DFT results

PtNi2Si6 (I4/mmm); MACE-MPA-0 (machine-learned potential); volume per atom 14.5 Å³ per atom
S2 Sn1, atomically thin sheet; r²SCAN; lowest optical-branch frequency at the BZ center (negative for an imaginary mode) 198.6 cm⁻¹
Co2 Fe1 Ti2 (Immm), ε_[001] = +1%, uniaxial; PBEsol; volume per atom 12.8 Å³ per atom
BaAu2P4 (Fddd); HSE06; volume per atom 23.3 Å³ per atom [measured: volume 22.54 Å³/atom (293 K, diffraction)]